Calculated properties

r2SCAN gives V₅CoSi₂ [P4̄m2] a volume of 12.3 Å³/atom.
rSCAN predicts that ZrGe₂ [P6/mmm] has a volume of 18.9 Å³/atom. Experimentally, ZrGe2 (Cmcm) has a volume of 17.78 Å³/atom (diffraction).
PET-OMat-S (machine-learned potential) predicts that PbGe₂SSe₂ [P3m1] has a volume of 24.9 Å³/atom.
r2SCAN predicts that Ca₂ZrS₂Se₂ [I4/mmm] has a volume of 26.0 Å³/atom.
WC gives FeGaAl [I4mm] (pressurized to 8 GPa) a volume of 12.2 Å³/atom.
SevenNet-0 (machine-learned potential) predicts that Sc₂NiAg [P4/mmm] has a volume of 18.2 Å³/atom.
MS-PBEl predicts that SrMnTeO6 [P312] has a volume of 13.9 Å³/atom.
HSE06+D3(BJ) gives PdSnBi [R3̄m] a volume of 23.1 Å³/atom.
HSE06 predicts that AgHg₂GaS₂Se₂ [Cm] has a volume of 25.7 Å³/atom.
HSE06 gives Cs₅AuO₂Te [P4/mmm] a volume of 39.4 Å³/atom.
bond-order (force field) gives wurtzite ZnTe ((101̄0) plane strained biaxially by -1.6%) a volume of 27.0 Å³/atom. In experiments on unstrained ZnTe (P63mc), the volume is 27.59 Å³/atom (diffraction).
rigid-ion Morse (force field) predicts that Ba₂TiSnO₆ [P4/mmm] (P4/mmm-ordered, unlike-pair fraction 67%) has a volume of 13.4 Å³/atom.
GFN1-xTB (tight binding) gives SiC [P4̄m2] ((001) plane strained biaxially by +0.5%) a volume of 11.4 Å³/atom. Measurements on unstrained SiC (R3m) find a volume of 10.34 Å³/atom (diffraction).
HSE06 gives tetragonal scheelite BiVO4 [I41/a] a volume of 12.7 Å³/atom. Experimentally, BiVO4 (Pbcn) has a volume of 13.44 Å³/atom (diffraction).
r2SCAN predicts that Ta₈Ru₃In [P4/mmm] has a volume of 17.2 Å³/atom.
HSE06 predicts that NpOs₂Si₂ [I4/mmm] has a volume of 16.8 Å³/atom.